Calculations on Zr2P3I3 in Pm with LDA (remark: doubtful: it includes the strain energy of another functional's geometry) yield an E_form of -0.74 eV atom⁻¹.
With GGA-PBEsol, we obtain for Pb3SSe2 in P-3m1, trigonal an elastic stiffness constant C33 of 80.30 GPa, an elastic stiffness constant C44 of 49.09 GPa, a Poisson's ratio (Voigt–Reuss–Hill average) of 0.265, a polycrystalline longitudinal sound velocity of 3.450 km/s, a v_t (polycrystal) of 1.950 km/s and a Θ_D (elastic) of 214.0 K.
Calculations on RuTaO4 in Cmmm, orthorhombic with GGA-PBE yield an E_form of -1.88 eV atom⁻¹.
Calculations on In5CuS8 thiospinel with GGA-PBE yield a DOS near E_F (about ±0.4 eV) of 0.050 states/eV per atom.
Calculations on SnTiPb2O6 in Amm2, orthorhombic (shear strain of +2.25% between the [001] and [010] directions) with MS2 yield a conduction-band effective mass of 0.39 m₀.
With MACE-MPA-0 (machine-learned potential), we obtain for Ag4In2SnSb in Pmm2 a wavenumber of the lowest-lying optical phonon at the Brillouin zone centre (negative if imaginary) of 15.78 cm-1.
With SevenNet-l3i5 (machine-learned potential), we obtain for Ga4PAsSb2 in Pm, monoclinic an arithmetic mean of the Voigt and Reuss shear moduli of 26.13 GPa, a VRH-averaged elastic modulus E of 67.05 GPa, a Poisson's ratio (Voigt–Reuss–Hill average) of 0.283, a Vickers hardness (empirical model) of 3.946 GPa, a polycrystalline longitudinal sound velocity of 4.112 km/s and a v_t (polycrystal) of 2.263 km/s.
With PW91, we obtain for InMnNi2 in Fm-3m, cubic (under biaxial strain of -2.4% in the (001) plane) a DOS near E_F (about ±0.2 eV) of 0.697 states/eV per atom, a mean Fermi speed of 4.436 10⁵ m/s, an electron spin polarization in an energy window around E_F of -37.74 % and a largest local spin magnetic moment μ_spin of 3.583 μ_B. Experiment gives unstrained InMnNi2 (Fm-3m) an ordered moment of 3.7 μB (for Mn, 15 K, XMCD).
With SevenNet-l3i5 (machine-learned potential), we obtain for GaPbPd5 in R3m, rhombohedral an elastic stiffness constant C11 of 159.5 GPa, an elastic stiffness constant C12 of 145.3 GPa, an elastic stiffness constant C13 of 97.89 GPa, an elastic stiffness constant C33 of 186.0 GPa and an elastic stiffness constant C44 of 7.42 GPa.
Calculations on MgCdSSe in R3m, rhombohedral with LDA (remark: without LO-TO splitting) yield a highest-frequency Γ mode without LO–TO splitting of 348 cm-1.
With GGA-PBE, we obtain for wurtzite InSb (under biaxial strain of -1% in the (11-20) plane) a cell volume per atom of 36.1 A^3/atom. Experimentally, unstrained InSb (F-43m) has a volume of 33.85 Å³/atom (diffraction).
With r²SCAN, we obtain for Co3HfP2 in P6/mmm, hexagonal (remark: doubtful) a net spin moment of 0.23 μ_B/atom.
Calculations on BiLi4H4 in I4/m, tetragonal with optB88-vdW yield a DOS near E_F (about ±0.2 eV) of 0.204 states/eV per atom.
With WC, we obtain for Pt2FeMn in I-4m2, tetragonal a cell volume per atom of 13.9 A^3/atom.
With GGA-PBEsol, we obtain for B1 ScN (under biaxial strain of +2% in the (111) plane) a cell volume per atom of 11.5 A^3/atom. As measured, unstrained ScN (Fm-3m) has a volume of 11.46 Å³/atom (diffraction).
Calculations on WC-type MoN in P-6m2 (-3% biaxial strain in the (10-10) plane, other dimensions held) with GGA-PBEsol yield an avg. NN distance r_NN of 2.114 Å, a shortest N–X distance (X in the first shell) of 2.114 Å and a maximum first-shell N–neighbour separation r_max of 2.132 Å.
Calculations on Ti2ZrPb3O9 in Cmm2, orthorhombic (under an applied pressure of 5 GPa) with GGA-PBE (remark: without LO-TO splitting) yield a highest-frequency Γ mode without LO–TO splitting of 766 cm-1.
With PET-MAD-S 1.6+D3(BJ) (machine-learned potential), we obtain for AlSc5N6 in C2/m, monoclinic an arithmetic mean of the Voigt and Reuss shear moduli of 170.6 GPa and a VRH-averaged elastic modulus E of 403.7 GPa.
With PBE0@PBE, we obtain for ordered In0.75Ga0.25Se in P3m1, trigonal a theoretical E_g (direct) of 1.667 eV.
With PBE0, we obtain for Sr2TiSnO6 in I4/m a theoretical energy gap of 5.36 eV.
Calculations on Nb2Si3C5 in R3m, rhombohedral (+1% uniaxial strain parallel to [0001]) with GGA-PBEsol yield a cell parameter a of 3.165 Å, a lattice parameter c of 41.02 Å, a crystal density of 4.622 g/cc, an avg. NN distance r_NN of 1.942 Å, a shortest C–X distance (X in the first shell) of 1.893 Å and a maximum first-shell C–neighbour separation r_max of 2.169 Å.
Calculations on zinc-blende SiGe in F-43m with AM05 yield an E_form of 0.02 eV atom⁻¹.
Calculations on PtSnSe4 in P2/c, monoclinic (-2.4% uniaxial strain parallel to [010]) with MS2 yield a theoretical energy gap of 0.36 eV.
With GGA-PBE, we obtain for face-centered cubic Rh a DOS near E_F (about ±0.2 eV) of 1.371 states/eV per atom, a mean Fermi speed of 5.853 10⁵ m/s, an arithmetic mean of the Voigt and Reuss shear moduli of 157.3 GPa, a VRH-averaged elastic modulus E of 393.5 GPa, an elastic stiffness constant C11 of 422.9 GPa and an elastic stiffness constant C12 of 182.8 GPa. In the lab, Rh (Fm-3m) shows a shear modulus of 153 GPa, a Young's modulus of 372 GPa (fcc), a C11 of 413 GPa (single crystal) and a C12 of 194 GPa (single crystal).
With PET-OMat-S (machine-learned potential), we obtain for hexagonal-diamond Ge (under biaxial strain of +1.2% in the (10-10) plane) a wavenumber of the lowest-lying optical phonon at the Brillouin zone centre (negative if imaginary) of 50.84 cm-1.
With GGA-PBE, we obtain for TiTa in Cmmm (on the lattice of TiMo) a DOS near E_F (about ±0.2 eV) of 1.531 states/eV per atom and a mean Fermi speed of 3.926 10⁵ m/s.
Calculations on NbHfSiGe in Pmm2, orthorhombic with PET-OMAD-S (machine-learned potential) yield a cell volume per atom of 17.0 A^3/atom.
Calculations on ordered Sn0.5Ge0.5O2 in Pmn21, orthorhombic (+0.5% uniaxial strain parallel to [100]) with revPBE+D3 yield a directionally averaged hole effective mass (harmonic mean) of 1.521 m₀.
With MACE-MPA-0 (machine-learned potential), we obtain for Cu3Pb in P-6m2 a cell volume per atom of 18.3 A^3/atom.
With GGA-PBE, we obtain for TaC in P-6m2, hexagonal (constrained to the TaN lattice) a DOS near E_F (about ±0.2 eV) of 0.751 states/eV per atom and a mean Fermi speed of 4.020 10⁵ m/s.
With r²SCAN, we obtain for RbSbF6 in R-3, rhombohedral (constrained to the RbAsF6 lattice) (remark: without LO-TO splitting) a highest-frequency Γ mode without LO–TO splitting of 645 cm-1.
Calculations on MoCr2N3 in P-62c, hexagonal with r²SCAN (remark: doubtful: it includes the strain energy of another functional's geometry) yield an E_rel (reference: P-62m ordering, 50% unlike pairs) of -75.99 meV per atom.